monoclinic GeSiS2Se2 (space group C2), ε_[001] = -0.5%, uniaxial | LDA | lattice parameter along the a axis 7.749 Å | length of lattice vector b 9.201 Å | c 5.405 Å | theoretical density 3.859 g/cc | average nearest-neighbor distance 2.196 Å | shortest Ge nearest-neighbour distance 2.240 Å
hexagonal lanthanum(III) oxide (space group P-3m1) | GGA-PBEsol | C33 133.2 GPa | C44 64.20 GPa
tetragonal potassium niobium oxide (space group P4mm) | r2SCAN+D3(BJ)-ATM (remark: doubtful) | hole effective mass mh* harmonically averaged over directions 1.489 m0
TaSbO5 (space group Pmc21) | GGA-PBE | formation enthalpy -1.89 eV atom⁻¹
orthorhombic FeNiAsCl (space group Pmm2) | rev-vdW-DF2 (remark: not the ground state) | net spin moment 0.66 μB per atom
TaSTe (space group P-6m2) | vdW-DF-C09 (remark: doubtful: it includes the strain energy of another functional's geometry) | formation enthalpy -0.79 eV atom⁻¹
cubic cadmium(II) sulfide (space group F-43m) | GGA-PBE | Poisson's ratio (Hill) 0.353 | longitudinal sound velocity vl (polycrystalline) 4.088 km s⁻¹ | vt (polycrystal) 1.947 km s⁻¹ | θD^el 219.7 K; vs experimental value: CdS (P63mc): longitudinal speed of sound 4.5 km/s (single crystal, 300 K, piezoelectrically active mode), transverse speed of sound 1.8 km/s (300 K); CdS (hexagonal, P63mc): Poisson's ratio 0.38 (polycrystal, 293 K); CdS (wurtzite, P63mc): Debye temperature 219 K (0 K)
orthorhombic hafnium titanate (space group Cmmm) | LDA | formation enthalpy -3.66 eV atom⁻¹; vs experimental value: HfTiO4 (orthorhombic alpha-PbO2 type, disordered, Pbcn): formation enthalpy -2034 kJ/mol (powder, 298 K, oxide-melt solution calorimetry with tabulated oxide enthalpies)
cubic AgAl5S8 (space group F-43m), 6 GPa | GGA-PBE | hole effective mass mh* harmonically averaged over directions 0.947 m0
MoTaTe4 (space group P-6m2), +2% biaxial strain in the (0001) plane, other dimensions held | rev-vdW-DF2 (remark: doubtful) | strain-induced change in total energy 8.950 meV/atom
TaMo (space group Cmmm), -0.8% biaxial strain in the (001) plane | GGA-PBE | lattice parameter along the a axis 3.207 Å | length of lattice vector b 4.633 Å | c 4.513 Å | theoretical density 13.71 g/cc | average nearest-neighbor distance 2.769 Å | shortest Mo nearest-neighbour distance 2.769 Å
AgLiNb2O6 (space group R3) | WC | V/N 11.6 Å^3/atom
trigonal In2GaAlN4 (space group P3m1) | PBE0@PBE | theoretical energy gap 1.94 eV
monoclinic Bi4SeS (space group Pc) | GGA-PBEsol | formation enthalpy -0.08 eV atom⁻¹
Bi3SbTe6, isolated sheet | HSE06@PBE | electron affinity 4.29 eV
Ti3Nb3C4 (space group P-3m1), at 10 GPa | r²SCAN | electronic density of states near the Fermi level (within about 0.2 eV) 0.401 states/eV per atom